First-principles data

formula, space group, case, method, remark, magnetic moment per atom [μB/atom], expt.
MoMnIrGe, F-43m, +1% uniaxial strain along [001], r²SCAN, doubtful, 0.52, -
Cs2Rh2NiS4, Fmmm, -, SCAN+rVV10, -, 0.22, -
CeFe2Mg3, "P6/mmm, hexagonal", -, GGA-PBEsol, doubtful, 0.00, -
CoPt4Ni3, "I4/mmm, tetragonal", at 4.5 GPa, optPBE-vdW, -, 0.65, -
hübnerite (manganese tungstate), -, -, HSEsol, -, 0.83, -
Ni3Pd, "I4/mmm, tetragonal", -, HSE, "doubtful: the run may have ended in a false, metastable or unconverged electronic or spin state", 0.73, "Ni0.75Pd0.25 (alloy, Fm-3m): saturation moment per atom = 0.59 μB"
UPt2Sn, "P63/mmc, hexagonal", -, GGA-PBEsol, -, 0.34, -
ZrMnGaC, "P-6m2, hexagonal", lattice fixed to that of TiMnGaC, WC, -, 0.23, -
Fe2Pd9Bi, "I4/mmm, tetragonal", at 10 GPa, r²SCAN, not the ground state, 0.76, -
TmZnSn, "P63/mmc, hexagonal", -, GGA-PBEsol, -, 0.41, -
α-titanium trichloride, -, lattice fixed to that of VCl3, rev-vdW-DF2, -, 0.25, -
WCo6Al5, "Cmmm, orthorhombic", in the ferromagnetic phase, GGA-PBEsol, -, 0.26, -
TiMnCo6, "P4/mmm, tetragonal", -, v2-sregTM, -, 0.75, -
ReFeRhGe, "F-43m, cubic", -, HSE, -, 1.01, -
Ti5Rh4Co, "P4/mmm, tetragonal", -, WC, doubtful, 0.06, -
MgCo2AsP, "Fmm2, orthorhombic", Fmm2 ordering, r2SCAN+rVV10, -, 0.24, -